## In₇Zn₈ScP₈S₈ (space group R3m, No. 160)
B3LYP results
calculated E_gap: 1.92 eV

## Ni₄YB (space group P6/mmm, No. 191)
r2SCAN results
calculated E_gap: 0.00 eV
observed: band gap 0 eV (a metal, no gap)

## GaMnLa₃Se₇ (space group P6₃, No. 173)
r2SCAN+rVV10 results
calculated E_gap: 1.95 eV

## VAlCa₂O₅ (space group Ima2, No. 46)
HSE06 results
calculated E_gap: 2.67 eV

## IrMgSr₃O₆ (space group R3̄c, No. 167)
HSE06 results
calculated E_gap: 1.37 eV

## Mg4Al3Cr4SbS16 (space group P2/m)
HSE06 results
calculated E_gap: 1.15 eV

## PrAlO₃ (praseodymium aluminate) (space group R3̄c, No. 167), start: r²SCAN
GW (G₀W₀@r2SCAN) results
remark: 4f levels left out
calculated E_gap: 6.38 eV

## eulytine (bismuth orthosilicate)
an optimally tuned hybrid with spin-orbit coupling results
calculated E_gap: 5.57 eV
observed: optical gap 4.35 eV (single crystal, transmission cut-off wavelength)

## AlCuEr₂ (space group Fm3̄m, No. 225)
r2SCAN+rVV10 results
remark: 4f levels left out
calculated E_gap: 0.00 eV

## BeSrPF (space group P4/nmm, No. 129)
r2SCAN results
calculated E_gap: 1.70 eV

## V₇NbIn₂₄O₅₆ (space group Fmm2, No. 42)
HSE06 results
calculated E_gap: 2.86 eV

## Ga₄GeSb₂Te (space group I4̄2m, No. 121)
G0W0 with spin-orbit coupling results
calculated E_gap: 0.72 eV

## Mo₅W₂ (space group R3̄m, No. 166)
r2SCAN results
calculated E_gap: 0.00 eV

## ordered Ba₀.₈Sr₀.₂ZrO₃ (space group R3̄m, No. 166)
HSE06 results
calculated E_gap: 4.72 eV

## 1T-tin disulfide
G0W0 with spin-orbit coupling results
calculated E_gap: 2.30 eV
observed: band gap 2.3 eV (hexagonal)

## Ca₂BaSi₃O₉ (space group P1̄, No. 2)
DD-RSH-CAM with spin-orbit coupling results
calculated E_gap: 8.69 eV

## GaTeBr (space group Pnnm, No. 58)
r2SCAN+rVV10 results
calculated E_gap: 2.42 eV

## Sc4AsS2 (space group Cmcm)
r2SCAN results
calculated E_gap: 0.00 eV

## RhGdTe (space group F4̄3m, No. 216)
r2SCAN results
calculated E_gap: 0.43 eV

## ZnTl₂SiTe₄ (space group I4̄2m, No. 121)
HSE06 results
calculated E_gap: 0.88 eV

## CrCeF₆ (space group Fm3̄m, No. 225)
r2SCAN+U results
calculated E_gap: 1.07 eV

## SrV2O5 (space group Pmmn)
HSE06 results
calculated E_gap: 3.34 eV

## In2O3 (space group Pbcn)
HSE06 results
calculated E_gap: 2.48 eV
observed: In2O3 (cubic bixbyite, Ia-3): band gap 2.9 eV

## ThTl₂Te₃ (space group P2₁/m, No. 11)
HSE06 results
calculated E_gap: 1.16 eV

## Cd2TeSe (space group P-4m2)
HSE06 results
calculated E_gap: 1.35 eV

## Mg₇La₂ (space group P3̄m1, No. 164)
r2SCAN+rVV10 results
calculated E_gap: 0.00 eV

## Hg₂OS (space group I4̄2d, No. 122)
HSE06 results
calculated E_gap: 0.00 eV

## CdC2O2N2H6I2 (space group P-1)
G0W0 with spin-orbit coupling results
calculated E_gap: 5.00 eV

## Au₄Cu₃Mg (space group I4/mmm, No. 139)
r2SCAN results
calculated E_gap: 0.00 eV

## ordered Bi₄Sn₀.₅Ge₂.₅O₁₂ (space group I4̄, No. 82)
r2SCANh results
calculated E_gap: 4.48 eV

## Ge₈VAs₇Te₂₀ (space group Cm, No. 8)
r2SCAN+rVV10 results
calculated E_gap: 0.00 eV

## HfLa₂O₅ (space group Pnma, No. 62), start: r²SCAN
GW (G₀W₀@r2SCAN) results
calculated E_gap: 6.09 eV